{"formula": "monoclinic bismuth thioiodide (BiSI)", "sg": "C2/m, No. 12", "xc": "r²SCAN+D3", "volume [Å³/atom]": 31.6, "experiment": "BiSI (Pnma): volume 29.62 Å³/atom (diffraction)"}
{"formula": "cubic La1 O2 Tl1", "sg": "Fd-3m, No. 227", "xc": "r2SCAN", "volume [Å³/atom]": 19.0}
{"formula": "tetragonal Ba1 Ga1 Mg1", "sg": "P4/nmm, No. 129", "xc": "PBEsol", "density [g/cm³]": 4.36, "states at Fermi level [per eV per atom]": 0.82}
{"formula": "body-centered orthorhombic beryllium dihydride", "xc": "r2SCAN", "shear modulus [GPa]": 26, "Young's modulus [GPa]": 60}
{"formula": "hexagonal Ba1 Cu1 Si1", "sg": "P6_3/mmc, No. 194", "xc": "isotropic Eliashberg theory in PBEsol", "superconducting temperature by isotropic Eliashberg theory [K]": 0.9}
{"formula": "tetragonal B2 Be1 Ca1 O5", "sg": "I-4, No. 82", "case": "gap: HSE06, wavelength: 589, thickness: 500", "xc": "r²SCAN with independent particles and HSE06's gap", "electronic permittivity by independent particles": 2.26}
{"formula": "monoclinic H1 I1 Si1", "sg": "P2_1/m, No. 11", "case": "temperature: 300, carriers: holes, doping: 19", "xc": "phonons at Γ and the response to a field (r²SCAN+D4)", "polar phonon's effective energy [meV]": 7}
{"formula": "rhombohedral Al2 Te6 Zn3", "sg": "R3, No. 146", "xc": "r²SCAN+rVV10", "net moment [μB/atom]": 0.00}